DFT results

lonsdaleite germanium, +0.75% biaxial strain in the (0001) plane
functional: DFT-PBEsol
strain normal to the (0001) plane: -0.321 %

Ga5AlN6 (space group R3), +0.8% uniaxial strain along [0001]
functional: HSE06@PBE
theoretical smallest direct gap: 3.255 eV

CdIn4As4S (space group No. 160), +0.5% biaxial strain in the (10-10) plane
functional: SevenNet-0 (machine-learned potential)
energy relative to the unstrained cell: 0.285 meV/atom
mean in-plane stress, positive in tension: 0.311 GPa

B2 AuZn (space group No. 221), +2% biaxial strain in the (001) plane
functional: DFT-PBEsol
remark: without LO-TO splitting
top optical phonon: 147 cm⁻¹

Mg4Zn3O7 (space group Imm2), +1% biaxial strain in the (010) plane
functional: rigid-ion Morse (force field)
energy relative to the unstrained cell: 1.855 meV/atom
mean in-plane stress, positive in tension: 3.107 GPa

rock salt yttrium monoarsenide (space group No. 225)
functional: WC
density of states within about 0.2 eV of the Fermi level: 0.117 states/eV per atom

NbNO (space group No. 109), +1.5% biaxial strain in the (001) plane
functional: PET-MAD-S 1.6 (machine-learned potential)
volume: 13.2 Å³ per atom
observed: unstrained NbNO (P21/c): volume 10.65 Å³/atom (diffraction)

SnGeSe2, sheet, +1.5% biaxial strain in its plane
functional: DFT (LDA)
theoretical band gap: 0.87 eV

ordered Ta0.5Nb0.5C (space group No. 166)
functional: DFT-PBEsol
lattice constant a: 3.142 Å
lattice constant c: 15.40 Å
density: 11.27 g/cm³
mean distance to the nearest neighbour: 2.218 Å

HfNb2TiO8 (space group Cmm2), +4.5% biaxial strain in the (010) plane
functional: DFT (LDA)
theoretical band gap: 0.00 eV

ordered Hf0.25Zr0.75S2 (space group No. 111)
functional: r2SCAN+rVV10
remark: doubtful
hole mass (harmonic mean over directions): 1.546 m_e

Ti2VCN2 (space group No. 12), -1.5% biaxial strain in the (100) plane, other dimensions held
functional: DFT (LDA)
density of states within about 0.4 eV of the Fermi level: 0.410 states/eV per atom
energy relative to the unstrained cell: 9.820 meV/atom
mean in-plane stress, positive in tension: -12.02 GPa

Ge2InSbTe5 (space group No. 156)
functional: DFT-PBEsol
density of states within about 0.4 eV of the Fermi level: 0.331 states/eV per atom

CoNi2Al3 (space group No. 123), +4.5% shear strain between [100] and [001]
functional: DFT-PBEsol
mean distance to the nearest neighbour: 2.433 Å
shortest distance from Ni to its first shell of neighbours: 2.438 Å
longest distance from Ni to its first shell of neighbours: 2.523 Å

MgCrF4 (space group No. 65)
functional: MACE-MPA-0 (machine-learned potential)
lowest optical phonon at the zone centre (negative if imaginary): -196.5 cm⁻¹

ordered Mg0.5Cd0.5S0.5Se0.5 (space group No. 160), +2.25% uniaxial strain along [11-20]
functional: HSE06@PBE
theoretical band gap: 2.52 eV

InGaAsP (space group Cm), -1% biaxial strain in the (010) plane
functional: DFT-PBEsol
energy relative to the unstrained cell: 2.199 meV/atom
mean in-plane stress, positive in tension: -1.406 GPa

Hf8C5 (space group No. 166)
functional: SCAN
volume: 14.9 Å³ per atom

BaCdAlSi2 (space group No. 156)
functional: revTPSS
theoretical band gap: 0.00 eV

WZrS3Se (space group No. 156), +2.4% biaxial strain in the (0001) plane, other dimensions held
functional: PBE+D3(BJ)
energy relative to the unstrained cell: 15.32 meV/atom
mean in-plane stress, positive in tension: 4.981 GPa

VSnS4 (space group No. 10), +1.5% biaxial strain in the (100) plane
functional: PBE+D3(BJ)
density of states within about 0.2 eV of the Fermi level: 0.476 states/eV per atom
spin polarisation near the Fermi level: 59.58 %
largest spin moment on one atom: 0.827 μB
energy relative to the unstrained cell: 3.865 meV/atom
mean in-plane stress, positive in tension: 2.196 GPa

BeCd2Se2Te (space group P3m1)
functional: PET-OMAD-S (machine-learned potential)
lowest optical phonon at the zone centre (negative if imaginary): 31.22 cm⁻¹

SnGeTe2 (space group P4/mmm)
functional: DFT-PBE
volume: 30.1 Å³ per atom

diiron trisulfide (space group No. 167), -1.5% uniaxial strain along [0001]
functional: PET-MAD-S 1.6 (machine-learned potential)
volume: 13.4 Å³ per atom